Q: What does r²SCAN give for Ag2Sr2SeSF2 (P4mm, No. 99)?
A: The K0 is 62 GPa.

Q: What does r²SCAN give for TaPt6Ag (P4/mmm)?
A: The K0 is 244 GPa.

Task: estimate the r²SCAN result for AuLa3O6 (P2/m, No. 10).
Answer: K0 123 GPa

Q: What does r²SCAN give for Ti2AgSe4 (P2/m, No. 10)?
A: The K0 is 54 GPa.

Task: estimate the r²SCAN result for Ta5Ge3B (P63/mcm, No. 193).
Answer: K0 218 GPa

Task: estimate the r2SCAN+rVV10 result for C2H8Cl3MnN (P21/c).
Answer: K0 18 GPa

Task: estimate the r²SCAN result for LuAuSi (P-6m2).
Answer: K0 117 GPa

Task: estimate the r²SCAN result for Mg2SbN (R-3m, No. 166).
Answer: K0 80 GPa

Task: estimate the r2SCAN+rVV10 result for C11H9N3O4 (P21/m).
Answer: K0 24 GPa

Q: What does r²SCAN give for IrMn3Sc2 (C2/m, No. 12)?
A: The K0 is 101 GPa.

Q: What does r²SCAN give for AlAuY (Pnma, No. 62)?
A: The K0 is 101 GPa.

Experiment gives YBO3 (monoclinic pseudo-vaterite, C2/c) a bulk modulus of 164 GPa (high-pressure powder XRD).
Q: What does r²SCAN give for yttrium borate (Cmcm, No. 63)?
A: The K0 is 176 GPa.

Q: What does r²SCAN give for Co5Ni2 (C2/m)?
A: The K0 is 221 GPa.

Q: What does r²SCAN give for MnMg3S4 (P2/c, No. 13)?
A: The K0 is 81 GPa.

Q: What does r²SCAN give for PbPd2Er2 (P4/mbm, No. 127)?
A: The K0 is 94 GPa.

Task: estimate the r²SCAN result for BaMg2IrAl (P4/mmm).
Answer: K0 60 GPa

Task: estimate the r²SCAN result for Sr3PtGa10O20 (C2/m).
Answer: K0 107 GPa

Task: estimate the r²SCAN result for GaZnCu2 (Pmmn, No. 59).
Answer: K0 129 GPa

Task: estimate the r²SCAN result for Y4PSe2S (P2/m, No. 10).
Answer: K0 86 GPa

Q: What does r²SCAN give for U3PbK4O12 (Im-3m, No. 229)?
A: The K0 is 105 GPa.

Q: What does r2SCAN+U give for Ni3SnP4O16 (Pm, No. 6)?
A: The K0 is 64 GPa.

Q: What does r²SCAN give for Zn9Y2Ca (R-3m, No. 166)?
A: The K0 is 74 GPa.

Q: What does r2SCAN+rVV10 give for NbAsO4 (P-1)?
A: The K0 is 50 GPa.

Q: What does r2SCAN+rVV10 give for C9H18ClN (P21, No. 4)?
A: The K0 is 13 GPa.